First-principles data

crystal	space group	system	theory	remark	result	observed
wurtzite HgSe	P6$_{3}$mc	-	MS2	-	average volume per atom 29 Å^3/atom	HgSe (F-43m): volume 28.07 Å³/atom (diffraction)
FeIr$_{2}$Al$_{4}$	P4$_{2}$/mmc	-	WC	doubtful: it includes the strain energy of another functional's geometry	formation energy from the elements -0.6 eV/atom	-
Y4PtAl3	Pmm2	-	TPSS	doubtful: it includes the strain energy of another functional's geometry	formation energy from the elements -0.6 eV/atom	-
Co$_{5}$Ni$_{3}$Pt$_{2}$	Amm2	[010]–[001] shear strain: +4.5%	HSE06	-	magnetization M 1.3 μB/atom	-